Calculated properties

crystal	symmetry	case	method	remark	result	measured
NiTa$_2$O$_6$	C2/m	-	r²SCAN	-	ΔE$_f$ -2.6 eV per atom	-
ZrPt2SSe5	P3m1	+0.75% uniaxial strain along [0001]	r2SCAN+D3(BJ)	-	average volume per atom 22 A^3/atom	-
SnGe$_3$	R-3m	+2% uniaxial strain parallel to [11-20]	r²SCAN	-	average volume per atom 26 A^3/atom	-
B$_2$PAs	I-42d	-	GGA-PBEsol	-	average volume per atom 12 A^3/atom	-
LiZrPdIn	F-43m	-	PBEsol+SOC	-	electron band mass 0.87 m0	-
In$_2$NAs	P3m1	(10-10)-plane biaxial strain: +3%	GGA-PBEsol	-	average volume per atom 22 A^3/atom	-
Ba2ReH7	Cm	-	GGA-PBEsol	-	average volume per atom 14 A^3/atom	-
BeAg2GeTe4	I-42m	-	DFT-LDA	doubtful: it includes the strain energy of another functional's geometry	ΔE$_f$ 0.0 eV per atom	-
ScRhNi$_2$	P4/mmm	-	GGA-PBEsol	-	polycrystalline longitudinal elastic wave velocity v$_l$ 5.812 km/s; shear sound speed (polycrystalline) 3.077 km/s; Debye temperature Θ$_D$ from the average sound velocity 435.2 K	-
RbNaMg$_2$Sb$_2$	P4mm	-	SG4	-	ΔE$_f$ -0.5 eV per atom	-
H$_4$CrO$_2$Br$_2$	C2/m	-	HSE	doubtful: it relaxed to a cell whose proportions differ from the given one's by over 8%	computed E$_{gap}$ 3.2 eV	-
ZrMo2O8	Pmn21	+0.8% biaxial strain in the (001) plane	GGA-PBEsol	-	average volume per atom 18 A^3/atom	unstrained ZrMo2O8 (Pmn21): volume = 17.87 Å³/atom (diffraction)